Simulation summary

| Formula | Space group | System | Theory | Remark | Result | experiment |
|---|---|---|---|---|---|---|
| La₃NiAl₃Ge₂ | P6̄2m | - | BLYP | - | average DOS within approximately ±0.2 eV of the Fermi level 0.561 states/eV per atom | - |
| RuCu₃Al₅ | I4̄m2 | -1.2% uniaxial strain parallel to [100] | PET-OMat-S (machine-learned potential) | - | atomic volume 15.7 A^3/atom | - |
| Y₂IrCo | P4/mmm | - | PET-OMat-S (machine-learned potential) | - | polycrystalline shear modulus in the Voigt-Reuss-Hill approximation 45.19 GPa; VRH Young's modulus 119.0 GPa; C11 167.0 GPa; C12 79.22 GPa; C13 76.35 GPa; C33 175.3 GPa | - |
| KCo2S2 | I4/mmm | - | r2SCAN+rVV10 | - | E_form -0.80 eV per atom | - |
| carbon diselenide (CSe₂) | Cmce | external pressure of 4 GPa | HSE06+D3(BJ) | - | calculated band-gap energy 1.78 eV | - |
| Nb₄Ir₃Pt | P2/m | - | PBEsol | - | E_form -0.59 eV per atom | - |
| AgCo₂Cu₂Al₅ | C2/m | - | r²SCAN | - | calculated band-gap energy 0.00 eV | - |
| SiSSe | P21/c | +2% uniaxial strain along [001] | rMS-RPBEl | - | conduction-band effective mass 0.77 m₀ | - |
| tetragonal SiS2 | I-42d | at 6 GPa | r²SCAN | - | conduction-band effective mass 0.40 m₀ | - |
| ScAu₂Zn | Fm3̄m | - | r²SCAN | - | atomic volume 17.5 A^3/atom | - |
| LaY2Co4Ga2 | C2/m | +1.5% uniaxial strain along [001] | r²SCAN | - | atomic volume 18.8 A^3/atom | - |
| wurtzite ZnTe | P63mc | +1.5% biaxial strain in the (11-20) plane | PBEsol+D3 | - | calculated band-gap energy 1.24 eV | ZnTe (P63mc): band gap 2.3 eV (nanostructure, micro-photoluminescence of single nanowires at room temperature) |
| mu-Nb₆Co₇ | - | +2% uniaxial strain parallel to [0001] | PET-OMat-S (machine-learned potential) | - | atomic volume 13.9 A^3/atom | - |
| CoCuAl2 | I4/mmm | +2% uniaxial strain along [110], other dimensions held | r²SCAN | - | average DOS within approximately ±0.2 eV of the Fermi level 0.477 states/eV per atom; strain energy 3.300 meV atom⁻¹; uniaxial tensile stress (negative in compression) 4.222 GPa | - |
| Ta₃Co₄Ag | P3m1 | - | PBEsol | - | atomic volume 14.1 A^3/atom | - |
| Cd₂Pb₃S₃Se₂ | R3̄m | - | PET-OMat-S (machine-learned potential) | - | E_form -0.52 eV per atom | - |
| Cd₂Hg₄S₃Se₃ | Cm | -2.4% biaxial (100) strain at constant perpendicular cell length | N12 | - | calculated band-gap energy 0.00 eV | - |
| In₃Ga₄N₄As₃ | R3m | - | SevenNet-l3i5 (machine-learned potential) | - | polycrystalline shear modulus in the Voigt-Reuss-Hill approximation 28.87 GPa; VRH Young's modulus 77.67 GPa; C11 117.6 GPa; C12 63.75 GPa; C13 58.06 GPa; C33 164.7 GPa | - |
| platinum monoboride (PtB) | I4₁/amd | - | HSE06 | - | average DOS within approximately ±0.2 eV of the Fermi level 0.276 states/eV per atom | - |
| Hf₂Ge | I4/mcm | - | r2SCAN+D3(BJ)+SOC | - | average DOS within approximately ±0.2 eV of the Fermi level 0.365 states/eV per atom | - |
| TaIrSi | Pnma | - | PET-MAD-S 1.6 (machine-learned potential) | - | bulk modulus K 227 GPa | - |
| CSi₅ | C222 | - | HSE06 | - | calculated minimum direct band gap 0.411 eV | - |
| Pb₂SeTe | - | sheet, constrained to the Sn₂SeTe lattice | sX-LDA | - | calculated minimum direct band gap 0.998 eV | - |
| Cu₂Te₂Se | C2/m | - | BEEF-vdW | - | atomic volume 23.3 A^3/atom | - |
| Al₃W₃Mo₂ | Cmm2 | - | MACE-MPA-0 (machine-learned potential) | without LO-TO splitting | highest-frequency Γ mode without LO–TO splitting 333 cm-1 | - |
| NiWS4 | P2/c | - | PBEsol | - | average DOS within approximately ±0.4 eV of the Fermi level 0.596 states/eV per atom | - |
| Lu₂SSe₂ | Immm | +2% strain along [001], no Poisson relaxation | HSE06 | - | calculated minimum direct band gap 2.316 eV | - |
| Nb₂TiMo | P4/mmm | - | TPSS | - | average DOS within approximately ±0.2 eV of the Fermi level 1.348 states/eV per atom; average band velocity magnitude at EF 3.852 10⁵ m/s | - |
| In₂Ga₃Sb₅ | Cm | - | HSE06 | - | avg. NN distance rNN 2.694 Å; cell length a 14.75 Å; b 4.452 Å; unit-cell parameter c 10.93 Å; lattice angle β of the conventional cell 119.4 degrees; mean bond length between the Sb site and its 4 nearest neighbours 2.730 Å | - |
| K₂MnFeC₆N₆ | Fm3̄m | - | PBEsol | - | atomic volume 15.1 A^3/atom | - |
| HfNbCSi | R3m | - | MACE-MPA-0 (machine-learned potential) | - | lowest optical phonon frequency at Γ (imaginary shown as negative) 123.4 cm-1 | - |
| W₆PtRh | P4/mmm | +1% uniaxial strain parallel to [001] | r²SCAN | - | atomic volume 15.6 A^3/atom | - |